First-principles data

Hf1 Nb5 Ta4 (#123) was studied in HSE, where its computed energy gap equals 0.00 eV.

Within LDA, a (11-20) film of YTlGeBr6 (about 14 Å thick (on the ordered crystal's own axes)) is found to have an electron affinity (EA) of 3.54 eV.

The (010) face of Cr1 Ti1 V4 (#12) (10.4 Å thick film) was studied in GGA-PBEsol, where its density of electronic states g(E) within roughly 0.2 eV on either side of the Fermi level equals 1.467 states/eV per atom.

W substituting for Mo (site 1 of 3) in TiMo3Al12 (Cm) (1 in 6) was studied in HSE (remark: doubtful: the average over energy may be far from the value at the Fermi level itself, and can even change the other way), where its density of electronic states g(E) within roughly 0.4 eV on either side of the Fermi level equals 0.257 states/eV per atom.

HfTiS2Se2 (Pm) was studied in r2SCAN+D3(BJ), where its density of electronic states g(E) within roughly 0.4 eV on either side of the Fermi level equals 0.112 states/eV per atom.

Within GGA-PBEsol, a (110) film of AgBSe2 (about 8 Å thick (on the ordered crystal's own axes)) is found to have an a-axis lattice constant of 6.117 Å, a unit-cell parameter b of 6.117 Å, a mean NN distance of 2.145 Å and a thickness d from the bottommost to the topmost atom of 7.390 Å.

The (100) face of Co1 Ga2 (#139) (4.0 Å thick film) was studied in MACE-MPA-0 (machine-learned potential), where its surface formation energy equals 1.07 J m⁻².

Within HSE, substitutional iodine on the bromine site in Ba1 Br1 H1 O1 (#62) (1 in every 8 substituted) is found to have an a-axis lattice constant of 7.663 Å, a unit-cell parameter b of 4.401 Å, a c-axis lattice parameter of 10.85 Å, a mean dopant-site bond length (CN = 2) of 2.929 Å and an atomic volume change ΔΩ/Ω0 of 1.980 %.

A neutral Pt vacancy (site 1 of 5) in Sc3HfPt12 (P4/mmm) (32-atom cell, from the pure elements) was studied in LDA (remark: doubtful: it includes the strain energy of another functional's geometry), where its energy of formation equals 2.97 eV.

Co2 Ir1 Pt1 (#166) was studied in PET-OMat-S (machine-learned potential), where its mean atomic volume equals 13.3 Å3/atom.

Within r2SCAN+D3(BJ), the (101) surface of V8W (I4/mmm) (11.3 Å film) is found to have a density of electronic states g(E) within roughly 0.2 eV on either side of the Fermi level of 1.226 states/eV per atom.

Within HISS, Sr2Zn2BiAsF2 (Imma) is found to have a computed energy gap of 1.21 eV.

Al2 Co7 Ni1 Sc2 (#4) (pair arrangement: intermediate) was studied in optPBE-vdW, where its density of electronic states g(E) within roughly 0.4 eV on either side of the Fermi level equals 1.194 states/eV per atom, its spin polarization near the Fermi level equals -41.20 %, its net μ_spin per cell equals 12.12 μB and its max. atomic spin moment ms equals 1.046 μB.

Substitutional chlorine on the selenium site in kesterite Ag₂ZnGeSe₄ (1 in every 16 substituted) was studied in GGA-PBEsol, where its net μ_spin per cell equals 0.926 μB and its max. atomic spin moment ms equals 0.168 μB.

Within r²SCAN, a neutral hafnium antisite on the titanium site in ordered Hf₀.₅Ti₀.₅N (#194) (32-atom supercell) is found to have an average nearest-neighbor outward relaxation at the defect site of 0.021 Å and a largest displacement of a host atom of 0.028 Å.

Substitutional silicon on the antimony site in Mg1 Na1 Sb1 (#129) (1 in every 16 substituted) was studied in PET-OMat-S (machine-learned potential), where its ΔE_sub equals 1.59 eV.

The (110) face of Pt4 Rh1 V5 (#123) (5.7 Å thick film) was studied in HSE, where its computed energy gap equals 0.00 eV.

Co1 Nb1 Si1 (#62) was studied in PET-OMat-S (machine-learned potential), where its mean atomic volume equals 13.5 Å3/atom.

Within HSE, the (001) face of Co1 Pd2 (#139) (11.1 Å thick film) is found to have a density of electronic states g(E) within roughly 0.2 eV on either side of the Fermi level of 0.285 states/eV per atom, a spin polarization near the Fermi level of -19.10 % and a max. atomic spin moment ms of 2.453 μB.

As measured, In1 N1 Ti2 (P63/mmc) has a = 3.077, c = 14.021 Å (powder, X-ray diffraction) and a density of 6.54 g/cm³ (theoretical density from lattice parameters). Within r²SCAN, In1 N1 Ti2 (#194) is found to have an a-axis lattice constant of 3.070 Å, a c-axis lattice parameter of 14.01 Å, a volumetric mass density of 6.519 g/cm^3, a mean NN distance of 2.314 Å and a minimum nearest-neighbour distance of 2.095 Å.

Within GGA-PBEsol, F6 O1 Sn4 (#19) is found to have a mean atomic volume of 19.4 Å3/atom.

Within GGA-PBEsol, substitutional arsenic on the tin site in O6 Pb3 Sn1 (#148) (1 in every 4 substituted) (remark: doubtful) is found to have a ΔE_sub of 1.37 eV.

Within HSE, the (100) face of Co3 Mn4 Ni1 (#139) (4.0 Å thick film) (remark: doubtful) is found to have a spin polarization near the Fermi level of 68.27 %.

The (100) surface of Rb2CuAuCl6 (I4/mmm) (14.0 Å film) was studied in N12-SX, where its electron affinity (EA) equals 4.73 eV.